Simulation summary

tetragonal YScZr6Cu4 intermetallic (I4mm) | DFT (PBEsol) | bulk modulus: 101 GPa
tetragonal Ti2NbPd intermetallic (P4/mmm), (110) surface, 9.0 Å film | r2SCAN+SOC (remark: doubtful: it includes the strain energy of another functional's geometry) | surface energy: 2.10 J/m2
rhombohedral titanium chromium telluride TiCr3Te8 (R-3m), two-dimensional crystal, 1 layer | PET-OMat-S (machine-learned potential) (remark: doubtful: it includes the strain energy of another functional's geometry) | energy of formation: -0.32 eV/atom
rhombohedral hafnium titanium vanadium nitride Hf4TiV2N7 (R3m) | PBEsol+DMFT (remark: not the ground state) | largest lasting moment of a d shell in the paramagnet: 1.788 μB | largest instantaneous moment of a d shell: 2.343 μB
orthorhombic PbSbO2I (Cmcm), (100) surface, 8.6 Å film | DFT (PBEsol) | ionization energy: 5.87 eV
rhombohedral cesium chromium telluride CsCrTe2 (R-3m), neutral Te on the Cr site, 28-atom cell, from the pure elements | PET-OMat-S (machine-learned potential) | defect formation energy: 1.14 eV
ZrTi3Au4 (P4mm) | r2SCAN+SOC | density of states within about 0.4 eV of the Fermi level: 0.554 states/eV per atom
cubic niobium nitride NbN (Pm-3m) | DFT (PBEsol) | density of states within about 0.4 eV of the Fermi level: 0.709 states/eV per atom
orthorhombic cesium potassium cadmium fluoride CsK2CdF5 (Immm) | optPBE-vdW | computed widest gap near the Fermi level: 4.467 eV | computed gap between filled and empty levels: 4.467 eV
trigonal CaFeTeO6 (P312), neutral O self-interstitial, 27-atom cell, from the pure elements | DFT (PBEsol) | defect formation energy: 3.00 eV
hexagonal strontium platinum germanide SrPt2Ge (P6_3/mmc) | MACE-MPA-0 (machine-learned potential) | bulk modulus: 80 GPa
tetragonal FeZn2 intermetallic (I4/mmm), (110) surface, 5.5 Å film | DFT (PBEsol) | work function: 4.37 eV
orthorhombic CoPTe (Pca2_1), (100) surface, 8.7 Å film | DFT (PBEsol) | surface energy: 0.98 J/m2
hexagonal BaSi4O9 (P-6c2), Ge incorporated on the Si sublattice (6-fold site), 1 in 8 | LAK | computed widest gap near the Fermi level: 4.870 eV | computed gap between filled and empty levels: 4.870 eV
tetragonal Zr4NbGa3 intermetallic (I4/mcm), Ta incorporated on the Zr sublattice, 4.17% Ta | HSE06 hybrid DFT | density of states within about 0.4 eV of the Fermi level: 0.734 states/eV per atom
rhombohedral In5P4As (R-3m) | r2SCAN meta-GGA | lattice constant a: 3.903 Å | lattice constant c: 48.16 Å | density: 6.060 g/cm³ | mean distance to the nearest neighbour: 2.744 Å | shortest distance between two atoms: 2.722 Å
keatite (SiO2), Fe incorporated on the Si sublattice (site 1 of 2), 1 in 12 | HSE06 hybrid DFT (remark: doubtful: it includes the strain energy of another functional's geometry) | substitution energy: 6.65 eV
monoclinic VPt2S4Te2 (C2/m), two-dimensional crystal, 1 layer | HSE06+D3(BJ) (remark: doubtful: it includes the strain energy of another functional's geometry) | energy of formation: -0.37 eV/atom
TiMnIrZn, (110) film, about 8 Å thick, with Ta for the outermost Ti | r2SCAN meta-GGA (remark: doubtful) | work function: 4.63 eV
orthorhombic gold indium antimonide Au4In3Sb (Pmm2), Hg incorporated on the Au sublattice (next to 2 Au, 3 In and 4 Sb), 12.5% Hg | r2SCAN meta-GGA (remark: doubtful) | density of states within about 0.4 eV of the Fermi level: 0.362 states/eV per atom
rhombohedral strontium tin arsenide SrSn2As2 (R-3m) | PET-MAD-S 1.6 (machine-learned potential) | volume: 28.2 Å³/atom; vs measured: volume = 27.27 Å³/atom (diffraction)
hexagonal GaAl5 intermetallic (P-6m2), Cu incorporated on the Ga sublattice, 1 in 4 | PBEsol+D3(BJ) (remark: doubtful) | density of states within about 0.4 eV of the Fermi level: 0.362 states/eV per atom
TiGeO4 (C2/m), (110) surface, 7.0 Å film | HSE06 hybrid DFT | computed band gap: 4.63 eV
monoclinic Ti2MnSe3S3 (Cm) | r2SCAN+rVV10 | mean distance from Se to its 3 nearest neighbours: 2.527 Å | mean distance from S to its 3 nearest neighbours: 2.397 Å
cubic scandium osmium germanide Sc4Os7Ge6 (Im-3m), Ta incorporated on the Sc sublattice, 1 in 8 | r2SCAN meta-GGA | substitution energy: 0.90 eV
tetragonal hafnium titanium nitride HfTi4N5 (I4/mmm) | HISS | density of states within about 0.4 eV of the Fermi level: 0.320 states/eV per atom
tetragonal Fe4CoPdNi2 intermetallic (I4mm), (100) surface, 5.4 Å film | DFT (PBEsol) | mean distance to the nearest neighbour: 2.438 Å | distance between the film's outermost nuclei: 3.752 Å | shortest distance between two atoms: 2.356 Å
trigonal CoAuSn2 intermetallic (P-3m1), Fe incorporated on the Co sublattice, 1 in 9 | r2SCAN meta-GGA | substitution energy: 0.29 eV
orthorhombic Ca2LaIr intermetallic (Pnma), (001) surface, 9.8 Å film | SevenNet-0 (machine-learned potential) | surface energy: 0.48 J/m2
trigonal barium hafnium vanadium oxide Ba3Hf2VO9 (P-3m1), neutral Hf self-interstitial, 30-atom cell | HSE06 hybrid DFT (remark: doubtful) | density of states within about 0.4 eV of the Fermi level: 0.024 states/eV per atom
La3B2N4 (Immm), (100) surface, 5.4 Å film | DFT (PBEsol) (remark: doubtful: the cells may differ in a second way, such as a distortion that only some of them made, so their differences needn't come from the stated change) | density of states within about 0.2 eV of the Fermi level: 0.383 states/eV per atom
orthorhombic lanthanum yttrium gold silicide LaYAuSi3 (Fmmm), Cu incorporated on the Au sublattice, 1 in 4 | HSE06 hybrid DFT | density of states within about 0.4 eV of the Fermi level: 0.278 states/eV per atom